1. Zn$_2$SnGeO$_6$ (R3): SevenNet-l3i5 (machine-learned potential) incompressibility 179 GPa
2. TiNbSi4 (F222): MACE-MPA-0 (machine-learned potential) incompressibility 183 GPa
3. wurtzite indium nitride: PET-OMAD-S+D3(BJ) (machine-learned potential) incompressibility 138 GPa; vs expt.: bulk modulus 125.5 GPa (powder, x-ray diffraction in a diamond-anvil cell)
4. scandium arsenide (Fm-3m), lattice parameters set to ScP values: PET-OMAD-S (machine-learned potential) incompressibility 126 GPa
5. silver (Fm-3m): DFT-PBEsol incompressibility 119 GPa; vs expt.: bulk modulus 101 GPa (fcc, 298 K)
6. CaZnPt$_3$O$_8$ (R3m): MACE-MPA-0 (machine-learned potential) incompressibility 120 GPa
7. InGaS$_2$ (P6$_3$mc): vdW-DF-cx incompressibility 34 GPa
8. B2 RuAl (Pm-3m): DFT (LDA) incompressibility 232 GPa; vs expt.: bulk modulus 208 GPa